Simulation summary

Crystal; Symmetry; Case; Theory; Remark; Result; measured
ordered Sc0.5In0.25Al0.25N; Cmmm; -; DFT-PBE; doubtful; mean high-frequency relative permittivity 10.11; -
Ga2BP3; Imm2; (001) in-plane biaxial strain of +3%, no out-of-plane cell relaxation; DFT-PBEsol; doubtful; "mean high-frequency relative permittivity 11.16; long-wavelength index of refraction (isotropic average) 3.341"; -
rock-salt RbF; Fm-3m; -; DFT-r2SCAN; -; "mean high-frequency relative permittivity 2.038; long-wavelength index of refraction (isotropic average) 1.427; refractive index difference n_e − n_o 0.000"; electronic permittivity = 1.96, refractive index = 1.396 (cubic, at 589 nm)
tetragonal BaTiO3; P4mm; -; DFT (LDA); -; "mean high-frequency relative permittivity 6.491; long-wavelength index of refraction (isotropic average) 2.548"; electronic permittivity = 5.3 (tetragonal perovskite, single crystal, ellipsometry), refractive index = 2.4 (average index)
zinc blende ZnSe; -; -; DFT-PBE; doubtful; "mean high-frequency relative permittivity 7.430; long-wavelength index of refraction (isotropic average) 2.726"; electronic permittivity = 5.9 (cubic), refractive index = 2.6138 (polycrystal, at 600 nm, 293 K)
CdZnS2; P63mc; +2% biaxial strain in the (10-10) plane; DFT-PBEsol; doubtful; "mean high-frequency relative permittivity 6.318; long-wavelength index of refraction (isotropic average) 2.514"; -
ordered Hg0.25Mg0.75S0.5Se0.5; P3m1; -; DFT-PBEsol; doubtful; "mean high-frequency relative permittivity 5.683; long-wavelength index of refraction (isotropic average) 2.384"; -
ZrSiO4; F-43m; -; DFT-PBE; -; "mean high-frequency relative permittivity 2.312; long-wavelength index of refraction (isotropic average) 1.520; refractive index difference n_e − n_o 0.000"; "ZrSiO4 (phase not stated): electronic permittivity = 3.8 (from refractive index squared), refractive index = 1.96 (mean index); ZrSiO4 (zircon, I41/amd): size of the birefringence = 0.059 (at 589 nm)"